ordered Mg$_{0.6}$Hg$_{0.4}$S$_{0.2}$Se$_{0.8}$ (R3m); r²SCAN; mass per unit volume: 5.088 g/cc; mean nearest-neighbor separation: 2.568 angstrom; unit cell dimension a: 4.235 angstrom; cell parameter along the c axis: 51.82 angstrom; avg. NN distance at the Mg site (4 neighbors): 2.558 angstrom
HfTiCu (I4mm); HSE06; volume: 17 A^3/atom
CoNi$_4$Al$_5$ (P4/mmm); r²SCAN; E$_{form}$: -0.6 eV atom⁻¹
Hf$_2$CoZnGe$_2$ (P3m1); LDA; E$_{form}$: -0.6 eV atom⁻¹
ordered In$_{0.2}$Al$_{0.8}$N (Imm2); PBEsol; softest optical mode frequency at q = 0 (negative if unstable): 122.6 1/cm; one-third of the trace of the high-frequency dielectric tensor: 5.197; κ$_l$,avg (300 K): 76.92 W/mK; lattice thermal conductivity (κ$_{xx}$ + κ$_{yy}$ + κ$_{zz}$)/3 at 300 K with one isotope per element: 77.18 W/mK; direction-averaged n(0): 2.280; vs observed: In0.2Al0.8N (alloy, P63mc): electronic permittivity 4.8 (film, along c, 300 K, spectroscopic ellipsometry)
Nb$_2$Ru$_5$Ir (Amm2); optB86b-vdW (remark: doubtful: it includes the strain energy of another functional's geometry); E$_{form}$: -0.2 eV atom⁻¹
V$_2$Co (I4/mcm); r²SCAN (remark: doubtful); ρ(300 K): 82 μΩ·cm
Ru$_2$B$_3$ (P6$_3$/mmc); LDA; volume: 9 A^3/atom; vs observed: volume 9.36 Å³/atom (diffraction)
YTa$_2$Rh$_3$ (P4/mmm); BEEF-vdW; calculated band gap E$_g$: 0.0 eV
Nb$_5$Ga (P2/m); MACE-MPA-0 (machine-learned potential); softest optical mode frequency at q = 0 (negative if unstable): 89.99 1/cm
RbMg$_4$P$_2$As (P4/mmm), ε = +3.6% along [100], all other strain components zero; HSE06; softest optical mode frequency at q = 0 (negative if unstable): 11.23 1/cm
BaTaBiO6 (P312); r²SCAN; mass per unit volume: 6.915 g/cc; mean nearest-neighbor separation: 2.093 angstrom; unit cell dimension a: 5.515 angstrom; cell parameter along the c axis: 5.681 angstrom; avg. NN distance at the Ta site (6 neighbors): 1.999 angstrom
Mg$_2$PbGeP$_2$As$_2$ (C2); PBEsol (remark: doubtful); one-third of the trace of the high-frequency dielectric tensor: 13.25; direction-averaged n(0): 3.640
ScNi$_2$In (Immm); r2SCAN+rVV10; volume: 15 A^3/atom
Ba$_2$SrCl$_6$ (P$\bar{6}$2m); PET-OMat-S (machine-learned potential); E$_{form}$: -2.7 eV atom⁻¹
stannite-type Cu$_2$CdSnTe$_4$; PBE0-1/3+SOC; calculated band gap E$_g$: 1.5 eV
ZnN6 (P21/c); PBEsol+D3(BJ); calculated band gap E$_g$: 3.5 eV
BiNbO$_4$ (bismuth niobate) (Cmc2$_1$), (001) biaxial strain, ε = +2%; PET-OMAD-S (machine-learned potential); strain energy: 7.655 meV atom⁻¹; avg. in-plane stress (+ = tension): 4.434 GPa
CdHgC4N4Se2S2 (C2); r2SCAN+D3(BJ)-ATM (remark: doubtful: it includes the strain energy of another functional's geometry); E$_{form}$: 0.2 eV atom⁻¹
Hf$_4$O (Pm$\bar{3}$m); PBEsol; polarization-averaged intraband plasma energy: 4.813 eV; bulk resistivity × MFP, directional mean: 10.55 10⁻¹⁶ Ω m²; Poisson's ratio ν$_H$ in the Hill approximation: 0.260; aggregate compressional wave velocity V$_P$: 4.378 km s⁻¹; polycrystalline shear wave velocity: 2.494 km s⁻¹; Debye temperature derived from elastic moduli: 317.1 K
Pb6HfO8 (Fm-3m); evGW0@r2SCAN; calculated band gap E$_g$: 0.2 eV
CoW (Pm$\bar{3}$m); LDA (remark: not the ground state; doubtful); average electron speed at the Fermi level: 3.641 10⁵ m/s
Sn$_3$P$_4$ (P$\bar{4}$3m); PBEsol; electron effective mass: 0.28 mₑ
Cs$_2$AuAs (Cmcm), at 4 GPa; PBEsol (remark: doubtful); one-third of the trace of the high-frequency dielectric tensor: 9.428; direction-averaged n(0): 3.070
Ga$_2$NSb (Pmc2$_1$); HSE06; volume: 19 A^3/atom
ordered GeS$_{1.5}$Se$_{0.5}$ (Pm); rVV10; G$_{Hill}$: 20.14 GPa; Hill-averaged Young's modulus: 51.62 GPa; Poisson's ratio ν$_H$ in the Hill approximation: 0.282
ordered Sc$_{0.25}$In$_{0.25}$Al$_{0.5}$N (C2/m), (001) biaxial strain, ε = +1%; TPSSh; calculated band gap E$_g$: 2.7 eV
PtPd$_2$Al (P4/mmm); HSE06; softest optical mode frequency at q = 0 (negative if unstable): 108.7 1/cm
YBrCl$_2$ (P1); HSE06+BSE; binding energy E$_{bind}$ of the lowest momentum-direct exciton: 1.635 eV; E$_{opt}$ (first bright exciton): 4.156 eV; refractive index at λ = 589 nm from the Bethe–Salpeter equation: 1.884
AuTaO$_3$ (R$\bar{3}$c); r²SCAN; orientationally averaged effective hole mass (harmonic average): 1.260 mₑ
Ba$_4$Pd$_3$PtTe$_4$ (C2); PBEsol; volume: 28 A^3/atom
ScPd2Ag (P4/mmm), on the lattice of ScPd2Cu; PET-OMat-S (machine-learned potential) (remark: without LO-TO splitting); highest phonon wavenumber at q = 0 (without LO–TO splitting): 243 1/cm